Task: estimate the PBEsol result for monoclinic AuRbI₃ (C2/m).
Answer: cell volume per atom 39.1 Å^3/atom
Experiment gives AuRbI3 (C2/m) a volume of 40.85 Å³/atom (295 K, diffraction).

Q: What does optB88-vdW give for an ultrathin sheet of monoclinic SbNbSe₄ (P2/m) (2 layers)?
A: The vacuum work function is 5.44 eV.

Q: What does PBEsol give for a tantalum-on-niobium substitution (TaNb) in D022 niobium trialuminide (1 in 9)?
A: The lattice parameter a is 3.825 Å, the unit-cell edge length c is 8.556 Å, the ⟨d_NN⟩ (dopant site, 12-fold coordination) is 2.814 Å and the relative change in mean atomic volume is -0.050 %.

Q: What does PBEsol give for the (100) surface of CoNiSi4 (C2/m) (6.2 Å film)?
A: The average nearest-neighbor distance ⟨d_NN⟩ is 2.270 Å, the slab thickness between the outermost nuclei is 4.414 Å and the shortest interatomic distance is 2.247 Å.

Task: estimate the SevenNet-l3i5 (machine-learned potential) result for rhombohedral GaIn₂AlO₆ (R3).
Answer: cell volume per atom 11.3 Å^3/atom

Q: What does r2SCAN give for a niobium-on-chromium substitution (NbCr) in L21 Co₂CrSi (1 in 8)?
A: The lattice parameter a is 5.627 Å, the ⟨d_NN⟩ (dopant site, 8-fold coordination) is 2.461 Å and the relative change in mean atomic volume is 2.071 %.

Q: What does PBEsol give for the orthorhombic In₂Sc₃N₅ (010) surface (Immm) (6.9 Å film)?
A: The surface energy per unit area is 1.07 J/m².

Task: estimate the PBE+D3(BJ) result for the (10-10) surface of SiC (P63/mmc) (7.5 Å film).
Answer: vacuum work function 6.03 eV
In the lab, SiC (phase not stated) shows a work function of 3.5 eV (thermionic emission).

Task: estimate the PBEsol result for a neutral gallium vacancy (VGa) in GaMo₂C MAX phase (P6₃/mmc) (32-atom cell, from the pure elements).
Answer: formation energy 2.15 eV

Q: What does PBE give for monoclinic PbBaS₂ (P2₁/c)?
A: The cell volume per atom is 31.5 Å^3/atom.

Task: estimate the PBEsol result for monoclinic cobalt diarsenide.
Answer: ΔH_f -0.39 eV atom⁻¹
As measured, CoAs2 (P21/c) has a formation enthalpy of -92.1 kJ/mol.

Task: estimate the MACE-MPA-0 (machine-learned potential) result for InGaAsSb (P3m1).
Answer: cell volume per atom 30.2 Å^3/atom